Simulation summary

VGeS4 (space group I41md, #109) / HSE06 hybrid DFT (remark: doubtful: the cell and its end members may not have kept one structure) / energy relative to the composition-weighted average of VS2 and GeS2 in their P42/mnm forms -5.014 meV/atom
ZrSnO4 (space group P212121) / r2SCAN meta-GGA / ρ 6.804 g/cm^3 / mean NN distance 2.074 Å / lattice parameter a 5.095 Å / length of lattice vector b 5.226 Å / c 10.04 Å / average distance between Zr and its 7 nearest neighbours 2.164 Å
Cu3PTe4 (space group P-43m) / SG4 / mean atomic volume 24.9 Å³ per atom
cubic perovskite SrFeO3, +4.5% uniaxial strain along [001], other dimensions held / HISS / magnetic moment per atom 0.80 μ_B/atom [experiment: unstrained SrFeO3 (Pm-3m): saturation moment per atom = 0.7 μB (in a saturating field, 4 K, pulsed-field magnetization along [111])]
ordered Mg0.5Cd0.25Zn0.25Te (space group Cm, #8), +1.5% uniaxial strain along [010] / HSE06 hybrid DFT / calculated VBM–CBM gap 2.28 eV
PdAu3 (space group Fmmm, #69) / r2SCAN+SOC / electronic DOS in a window of about ±0.4 eV centered on the Fermi energy 0.316 states/eV per atom
BaThF6 (space group Fm-3m, #225) / DFT (PBEsol) (remark: without LO-TO splitting) / top zone-centre optical mode 548 cm-1
Ag3SO4F (space group P-43m, #215) / SevenNet-l3i5 (machine-learned potential) / Voigt–Reuss–Hill shear modulus 4.80 GPa / VRH Young's modulus 14.03 GPa / second-order elastic constant C11 62.29 GPa / second-order elastic constant C12 56.61 GPa / second-order elastic constant C44 6.83 GPa / Poisson's ratio from the Hill-averaged bulk and shear moduli 0.460
Ta2AlC (space group R3m, #160), on the lattice of Ta2InC / DFT (PBEsol) / lowest ω_opt(Γ) (< 0 if imaginary) 124.9 cm-1
AuAl (space group P6/mmm, #191) / SCAN / mean atomic volume 18.6 Å³ per atom
EuC2 (space group I4/mmm), +3% biaxial strain in the (001) plane / PBEsol+U (remark: doubtful: the result may owe much to the strain of another method's geometry) / electronic DOS in a window of about ±0.2 eV centered on the Fermi energy 0.591 states/eV per atom / avg. Fermi velocity v_F 1.573 10⁵ m/s / spin polarization near the Fermi level 86.78 % / largest atomic spin magnetic moment 6.599 Bohr magnetons
Rb3Al2GaBi3H3 (space group R3, #146), +3% uniaxial strain along [1-100] / SevenNet-0+D3(BJ) (machine-learned potential) (remark: without LO-TO splitting) / top zone-centre optical mode 1582 cm-1
ordered Ca0.5Sr1.5Zn (space group P4mm, #99) / r2SCAN meta-GGA / mean atomic volume 35.4 Å³ per atom
MgIn2HfO6 (space group R3, #146) / r2SCAN meta-GGA (remark: without LO-TO splitting) / top zone-centre optical mode 669 cm-1
Pb3SeO4I2 (space group Amm2, #38) / r2SCAN+rVV10 / mean atomic volume 21.6 Å³ per atom
FrLiHgS2 (space group I-4m2, #119), +0.75% shear strain between [110] and [001] / DFT (PBEsol) (remark: doubtful) / static k value 13.8